First-principles data

RuCuAl4 (P4/mmm) | PET-OMat-S (machine-learned potential) | G_Hill: 50.64 GPa | VRH Young's modulus: 130.7 GPa | elastic constant C11: 191.1 GPa | elastic constant C12: 32.65 GPa | elastic constant C13: 63.27 GPa | elastic constant C33: 255.4 GPa
Fe₇Ni (Cmmm, No. 65) | EAM (force field) | G_Hill: 72.75 GPa | VRH Young's modulus: 190.3 GPa | ν_H: 0.308 | polycrystalline P-wave velocity: 5.733 km s⁻¹ | polycrystalline transverse sound velocity: 3.022 km s⁻¹ | Debye temperature Θ_D from the average sound velocity: 442.9 K
NdOI (P4/nmm) | MACE-MPA-0 (machine-learned potential) | cell volume per atom: 26.7 Å³/atom
CoSnH3 (Cmcm), at 4 GPa | rVV10 | a: 3.237 Å | unit cell dimension b: 13.12 Å | unit-cell parameter c: 4.745 Å | crystallographic density D_x: 5.955 g/cm3 | mean NN distance: 1.477 Å
Na₂TaNbO₆ (Fm3̄m, No. 225) | PBE (remark: doubtful) | reciprocal of the direction-averaged inverse hole effective mass: 1.656 mₑ
Zn5S3Te2 (I-4m2) | PET-OMat-S (machine-learned potential) | bulk modulus: 56 GPa
NbSn₂ (Fddd, No. 70), uniaxial strain ∥ [001]: +2.4% | PBEsol | a: 5.594 Å | unit cell dimension b: 9.759 Å | unit-cell parameter c: 19.52 Å | crystallographic density D_x: 8.239 g/cm3 | mean NN distance: 2.875 Å | minimum distance from Nb to its nearest neighbors: 2.813 Å; vs experiment: NbSn2 (Fddd): a = 5.626, b = 9.874, c = 19.116 Å (diffraction, on the paper's own axes); unstrained NbSn2 (Fddd): density 8.08 g/cm³
Al2PAs (R3m) | PBE+D4 | elastic constant C13: 40.74 GPa | elastic constant C33: 159.2 GPa | elastic constant C44: 39.52 GPa | ν_H: 0.264 | estimated Vickers hardness (empirical correlation): 6.788 GPa | polycrystalline P-wave velocity: 6.742 km s⁻¹
1T-rhodium ditelluride | PBEsol | density of states N(E) averaged over approximately E_F ± 0.2 eV: 0.533 states/eV per atom | mean carrier speed at the Fermi energy: 6.608 10⁵ m/s
Ta₂Al₃C₄ (P6₃/mmc, No. 194) | PET-OMAD-S (machine-learned potential) | G_Hill: 145.7 GPa | VRH Young's modulus: 356.1 GPa | elastic constant C11: 410.6 GPa | elastic constant C12: 151.0 GPa | elastic constant C13: 114.0 GPa | elastic constant C33: 356.1 GPa
TaNbMo₂ (P2/m, No. 10) | SCAN (remark: doubtful: it includes the strain energy of another functional's geometry) | enthalpy of formation: -0.10 eV atom⁻¹
hafnium silicate (HfSiO₄) (P3̄m1, No. 164) | PBE | cell volume per atom: 22.7 Å³/atom; vs experiment: HfSiO4 (I41/amd): volume 10.73 Å³/atom (diffraction)
NbW₂S₅Se, 2D sheet, uniaxial strain ε_xx = +1.5%, x ∥ shortest lattice vector | PBE | a: 3.322 Å | unit cell dimension b: 16.95 Å | mean NN distance: 2.436 Å | thickness d from the bottommost to the topmost atom: 3.282 Å | minimum distance from S to its nearest neighbors: 2.406 Å | longest S–neighbour distance in the first coordination sphere: 2.480 Å
HfMo₂Se₆ (P3̄m1, No. 164) | LDA | theoretical bandgap energy: 0.00 eV
RbCdSb (P4/nmm, No. 129) | PET-OMAD-S+D3(BJ) (machine-learned potential) | minimum optical phonon frequency ω_min at the Γ point (imaginary modes negative): 39.24 cm⁻¹
B₈N₆PAs (Pmm2, No. 25), under 1.5 GPa pressure | PBE+D3(BJ) | cell volume per atom: 10.2 Å³/atom